Simulation summary

When TaVMoRu in P4mm is calculated with r2SCAN-L, the mean atomic volume is 15.2 Å³/atom.

We ran HISS on Sc2ZrO in Cmmm and found that its mean atomic volume is 17.7 Å³/atom.

We ran HSE12s on MoPt in P4/mmm and found that its mean atomic volume is 14.8 Å³/atom.

When B2Al4P5As in P3m1 is calculated with r2SCANh, the mean atomic volume is 17.8 Å³/atom.

We ran r²SCAN on TiMoRh3Co3 in P-4m2 and found that its mean atomic volume is 12.7 Å³/atom.

When CuAl in Pm-3m (biaxially strained by +1.6% in the (001) plane) is calculated with r²SCAN, the mean atomic volume is 12.9 Å³/atom. Measurements on unstrained CuAl (C2/m) find a volume of 14.03 Å³/atom (diffraction).

We ran r²SCAN on GdSH in P63/mmc and found that its mean atomic volume is 15.7 Å³/atom.

We ran rev-vdW-DF2 on K2PbBr4 in C2/m (remark: doubtful: it relaxed to a cell whose proportions differ from the given one's by over 8%) and found that its mean atomic volume is 35.6 Å³/atom.

When Ir2In3 in P-3m1 is calculated with MS-PBEl, the mean atomic volume is 19.3 Å³/atom.

We ran r2SCAN+D3(BJ) on CuIrGeS4 in Imma and found that its mean atomic volume is 17.1 Å³/atom.

When BiOI in C2/m is calculated with HSE06+D3(BJ), the mean atomic volume is 24.9 Å³/atom. Experiment gives BiOI (P4/nmm) a volume of 24.34 Å³/atom (295 K, diffraction).

When Cd4Pd2GaAl in P-6m2 is calculated with r²SCAN, the mean atomic volume is 18.4 Å³/atom.

We ran r²SCAN on Ta5Cr in C2/m (+1% [001] uniaxial strain) and found that its mean atomic volume is 17.1 Å³/atom.

We ran PET-OMat-S (machine-learned potential) on In3Se2S2 in C2/m (biaxially strained by -1.5% in the (001) plane) and found that its mean atomic volume is 24.4 Å³/atom.

We ran PBEsol on Ba3SrZn2Bi2Sb2 in Pm and found that its mean atomic volume is 34.7 Å³/atom.

We ran PBEsol on PtZn2 in I4/mmm and found that its mean atomic volume is 14.2 Å³/atom.

We ran r²SCAN on Sc2TaNbSe8 in C2 and found that its mean atomic volume is 23.2 Å³/atom.

When CdSrMgMoO6 in F-43m is calculated with r2SCAN+D3(BJ), the mean atomic volume is 11.8 Å³/atom.

When Ge2NiF6 in P-3 is calculated with rVV10, the mean atomic volume is 14.1 Å³/atom.

We ran r²SCAN on Hg4Zn2S3Se3 in P3m1 (biaxially strained by -0.75% in the (0001) plane) and found that its mean atomic volume is 25.2 Å³/atom.

We ran SevenNet-0 (machine-learned potential) on CrAl2Ga2 in Fmmm and found that its mean atomic volume is 17.9 Å³/atom.

When Sn4CGe3 in P3m1 is calculated with PBEsol, the mean atomic volume is 25.1 Å³/atom.

When BaPt2As in I-42d (at 1.5 GPa) is calculated with PET-OMat-S (machine-learned potential), the mean atomic volume is 27.9 Å³/atom.

When KLuPo2 in P63/mmc is calculated with PBEsol, the mean atomic volume is 35.9 Å³/atom.

We ran MACE-MPA-0 (machine-learned potential) on Y2RuNiZn in Imm2 (-1% biaxial strain in the (001) plane) and found that its mean atomic volume is 19.4 Å³/atom.

When NaYOsH6 in F-43m (at 4 GPa) is calculated with r²SCAN, the mean atomic volume is 9.2 Å³/atom.

We ran r²SCAN on Nb3Ge2Sn in P3m1 and found that its mean atomic volume is 21.7 Å³/atom.

When ZrMoW4 in F-43m is calculated with r²SCAN, the mean atomic volume is 17.6 Å³/atom.

When ZrSeTe in P63mc is calculated with rVV10, the mean atomic volume is 29.3 Å³/atom.

When KHg2AlS4 in I222 is calculated with HSE06, the mean atomic volume is 26.9 Å³/atom.

When Ga5AlSb6 in C222 is calculated with r²SCAN, the mean atomic volume is 28.9 Å³/atom.

We ran HSE12s+SOC on Pt4GaSn in P4/mmm and found that its mean atomic volume is 17.7 Å³/atom.